First-principles data

1. LiY3SiSe6S (P2_1): r2SCAN+rVV10 hydrostatic piezoelectric strain constant 13.0 pC/N, minimum principal strain per unit electric field along the polar axis -22.3 pC/N, maximum shear piezoelectric coefficient 61.8 pC/N, k²_max (thickness-shear mode) 25.0 %
2. BiSbS2I2 (Pmn2_1): r2SCAN atomic volume 32.3 Å^3/atom
3. RbBr3 (R-3m): PBEsol, on the structure from r2SCAN+rVV10, of the electrons alone, at long wavelengths refractive index calculated with the PBEsol functional 1.996, PBEsol birefringence 0.777
4. YZn5 (P6/mmm): r2SCAN net spin moment 0.00 Bohr magnetons per atom
5. YTl2O (P4/nmm): r2SCAN enthalpy of formation -1.68 eV/atom
6. cubic perovskite CsPbI3: r2SCAN atomic volume 50.9 Å^3/atom; vs experiment: CsPbI3 (Pnma): volume 44.51 Å³/atom (295 K, diffraction)
7. Nb2W3C3N2 (Amm2): r2SCAN net spin moment 0.00 Bohr magnetons per atom
8. Ga3AlS4 (P21/m): HSE06 calculated smallest direct gap 2.47 eV